chalcopyrite MgSiN2 [I-42d, no. 122], (1 1 0) surface, d_slab = 6.5 Å / AM05 (remark: doubtful) / calculated direct gap E_g,dir: 2.094 eV [observed: MgSiN2 (Pna21): smallest direct gap 6.35 eV (film, optical transmittance)]
NaHg2 [P6/mmm, no. 191], (10-10) surface, d_slab = 9.0 Å / revPBE / work function φ: 2.88 eV
ZnP2O6 [C2/c], (001) surface, 4.7 Å film / DFT (PBE) / avg. NN distance r_NN: 1.576 Å / geometric slab thickness excluding atomic radii: 6.308 Å / shortest interatomic distance: 1.473 Å
HfZrGe2S2 [P4mm], neutral Zr vacancy, 24-atom cell, from the pure elements / DFT (PBEsol) (remark: doubtful: it includes the strain energy of another functional's geometry) / formation energy: 3.82 eV